Benchmark for skutterudite IrSb3

Density: calculated: r2SCAN 9.128 g/cm³; PBE 8.948 g/cm³; r2SCAN+rVV10 9.23 g/cm³ | measured: 9.35 g/cm³ (skutterudite, 298 K, X-ray density); 9.32 g/cm³ (300 K)
Volume: calculated: r2SCAN+D3 24.99 Å³/atom; r2SCAN+rVV10 25.09 Å³/atom; HSE06 24.92 Å³/atom; LDA 24.49 Å³/atom; vdW-DF3-opt2 25.55 Å³/atom; BLYP 27.52 Å³/atom; PBE0 24.9 Å³/atom; BEEF-vdW 26.43 Å³/atom; PBEsol 24.95 Å³/atom; r2SCAN 25.35 Å³/atom; revPBE+D3 24.69 Å³/atom; SOGGA 24.65 Å³/atom; PBE 25.9 Å³/atom; MS2 25.03 Å³/atom | measured: 24.73 Å³/atom (diffraction); 24.76 Å³/atom (diffraction)
Debye temperature: calculated: PBE0 318 K; vdW-DF3-opt2 289 K; PET-OMat-S (machine-learned potential) 276.4 K; r2SCAN0 329 K; HSE06 316 K; vdW-DF-cx 294 K; PET-OMAD-S (machine-learned potential) 281.5 K; r2SCANh 317 K; PBEsol 297 K; revPBE+D3 297 K; LDA 302 K; rev-vdW-DF2 289 K; PBE 288 K; r2SCAN 308.6 K | measured: 303 K (skutterudite)